CaAg5 (P6/mmm); AM05; D(EF) 0.392 states/eV per atom
gamma′-Fe4C (Pm-3m), +1.5% uniaxial strain along [111]; PBE; lattice constant a 3.784 Å; theoretical density 7.215 g/cm^3; average nearest-neighbor distance 2.045 Å; shortest C nearest-neighbour distance 1.892 Å; distance from C to its farthest first-shell neighbor 1.892 Å; ⟨ε⊥⟩ -0.629 %
ReHfS2Se2 (P-6m2, #187), +3.6% equibiaxial strain in (0001), other strain components zero; rev-vdW-DF2; electronic density of states near the Fermi level (within about 0.2 eV) 0.385 states/eV per atom; E_strain 35.42 meV/atom; average in-plane stress (σxx + σyy)/2 (tensile > 0) 7.128 GPa
SiO2 (P6522), -0.75% uniaxial strain along [0001]; PBEsol; volume per atom 18 Å³ per atom; vs experiment: unstrained SiO2 (P3221): volume = 12.57 Å³/atom (diffraction)
ZnSiN2 (P3m1), +1% uniaxial strain along [0001]; PBEsol; volume per atom 11 Å³ per atom
Ni8GeSi7 (Pm, #6); TPSS (remark: doubtful: it includes the strain energy of another functional's geometry); formation energy per atom -0.5 eV per atom
CdHgC2O6 (R-3, #148); HSE06+D3(BJ); calculated min. direct gap 3.891 eV
Mn (Fm-3m, #225); PBE (remark: doubtful); theoretical density 8.437 g/cm^3; average nearest-neighbor distance 2.482 Å; lattice constant a 3.510 Å; mean bond length between the Mn site and its 12 nearest neighbours 2.482 Å; vs experiment: Mn (complex cubic, I-43m): density = 7300 kg/m³ (293 K)